We ran PBE+D3(BJ) on TaWS₄ [P-6m2] (at 1 gigapascals) and found that its calculated band gap is 0.00 eV.
We ran PBE on NbTa₂O₆ [P-3m1] (remark: without LO-TO splitting) and found that its highest zone-center phonon is 596 cm-1.
When LaBiFe2O6 [R32] (-2.4% biaxial strain in the (0001) plane) is calculated with PBEsol (remark: doubtful), the energy relative to the unstrained cell is 11.95 meV/atom.
When Pb₂NbZrO₆ [P4/mmm] is calculated with PBEsol, the volume is 13.7 Å³/atom.
In the lab, Y2O3 (Ia-3) shows a band gap of 5.6 eV (approximate value). When A-type yttrium sesquioxide [P-3m1] is calculated with LDA, the calculated smallest direct gap is 4.677 eV.
When TiO2 (Pbcn) is measured, the optical gap is 3.18 eV (nanostructure, roughly, taken as an indirect gap, at an unstated temperature, by EELS and diffuse reflectance, on a nanocrystalline powder). When titanium(IV) oxide-II [Pbcn] is calculated with r2SCANh, the calculated band gap is 3.90 eV.
We ran PBE on ScTi₃N₄ [Pm-3m] ((001)-plane biaxial strain: +2%, cell clamped out of plane) and found that its mean distance to the nearest neighbour is 2.154 Å, its shortest distance from N to its first shell of neighbours is 2.154 Å and its longest distance from N to its first shell of neighbours is 2.197 Å.
When TaIrS₄ [Pmn2₁] (under biaxial strain of +1.6% in the (001) plane) is calculated with PET-MAD-S 1.6+D3(BJ) (machine-learned potential), the energy relative to the unstrained cell is 6.328 meV/atom and the mean in-plane stress, positive in tension is 3.242 GPa.
We ran PBE on TaNb₂N₃ [P2₁/m] and found that its density of states within about 0.4 eV of the Fermi level is 0.412 states/eV per atom.
We ran LAK on Sr₂BiTaO₆ [P4/mmm] and found that its density of states within about 0.2 eV of the Fermi level is 0.089 states/eV per atom.
When Ga₂Al₂N₃As [P3m1] (sheared by +3.6% between the [0001] and [1-100] axes) is calculated with PBE, the energy relative to the unstrained cell is 2.965 meV/atom and the shear stress is 1.902 GPa.
We ran PBE+D3(BJ) on Cu7Zn [P2/m] and found that its calculated band gap is 0.00 eV.
We ran HSE06@PBE on YSi₂TaO₈ [I-4m2] (sheared by +4.5% between the [001] and [110] axes) and found that its calculated smallest direct gap is 5.700 eV.
When Li₂AgIn [Fm-3m] is calculated with rVV10, the lowest optical phonon at the zone centre (negative if imaginary) is 81.50 cm⁻¹.
We ran PBEsol on Zn₃SSe₂ [I-4m2] and found that its electron effective mass is 0.11 m_e.
When O3-potassium chromium disulfide (under biaxial strain of -1.2% in the (0001) plane) is calculated with LDA, the magnetic moment is 0.75 μB/atom.